r²SCAN+rVV10 predicts that the (21-30) surface plane of hexagonal BAs (boron arsenide) (P63mc, #186) has a surface energy of 1.8 J/m².
r²SCAN gives rhombohedral Nb6Ni16Ge3As4(0001) (R-3m, #166) (no spin) a surface energy of 1.9 J/m².
optB86b-vdW predicts that orthorhombic ZrSe5 (Cmcm, #63) has a barrier to sliding of 3.25 meV/Å² and a barrier to sliding, at the harder gap if there are two of 3.25 meV/Å².
DD-r²SCANH with spin-orbit coupling predicts that trigonal In4Sb2S9 (P-3c1, #165) has a calculated band gap of 1.5 eV.
r²SCAN+rVV10 gives monoclinic ZrSn2O4 (P21/c, #14) a volume of 16 Å³ per atom.
the study of a defect (r²SCAN+rVV10, along one configuration coordinate) predicts that a substitutional sulfur impurity at the chlorine site in trigonal Si2AsPCl2 (P3, #143) has a room-temperature width of the acceptor's emission band of 0.35 eV and a defect's Huang-Rhys factor of 10.5.
r²SCAN+rVV10 gives a neutral platinum-site vacancy in monoclinic Rh3Pt3Sn2Bi4 (C2/m, #12) (Pt-rich) a formation energy of 1.1 eV.
r²SCAN+rVV10 predicts that HgOS (Ama2) has a shear modulus of 10 GPa and a Young's modulus of 28 GPa.
r²SCAN predicts that trigonal Sc2Hf2C3Cl2 (P-3m1, #164) has a density of 6.52 g/cm³, a cohesive energy of 6.61 eV/atom and a states at Fermi level of 0.121 per eV per atom.
r²SCANh predicts that W8Sb16O47S (P1) has a magnetic moment of 0.0 μB per atom.
GGA-PBEsol predicts that cubic Sc3Hf3Ru8Bi2 (Pm-3m, #221) has a magnetic moment of 0.0 μB per atom.
r²SCAN+rVV10 predicts that monoclinic Na3ScBr6 (P21/c, #14) has a volume of 27 Å³ per atom. In experiments on Na3ScBr6 (P-31c), the volume is 29.78 Å³/atom (diffraction).
r²SCAN gives HfTi2C2 (R-3m) a formation energy of -0.8 eV per atom.
r²SCAN predicts that BaCu2O4 (C2/m) has a volume of 16 Å³ per atom.
r²SCAN predicts that Li2Mg30Zn8O39 (P-4m2) has a volume of 9 Å³ per atom.
HSEsol predicts that trigonal Ca5Ag12CdTe12 (P-31m, #162) has a volume of 26 Å³ per atom.